At the r2SCAN+rVV10 level, ordered OsGe<sub>0.25</sub>Si<sub>0.75</sub> in No. 146 shows a computed E<sub>g</sub> of 0.55 eV.

At the r2SCAN+rVV10 level, Bi1 Gd1 Pd1 in No. 216 shows a computed E<sub>g</sub> of 0.25 eV. When Bi1 Gd1 Pd1 (F-43m) is measured, the band gap is 0.07 eV (polycrystal, thermal activation of resistivity above room temperature).

At the HSE06 level, potassium tetrachromate (K<sub>2</sub>Cr<sub>4</sub>O<sub>13</sub>) in No. 5 shows a computed E<sub>g</sub> of 3.35 eV.

At the HSE06 level, B1 Cl1 O3 Si1 in No. 147 shows a computed E<sub>g</sub> of 7.52 eV.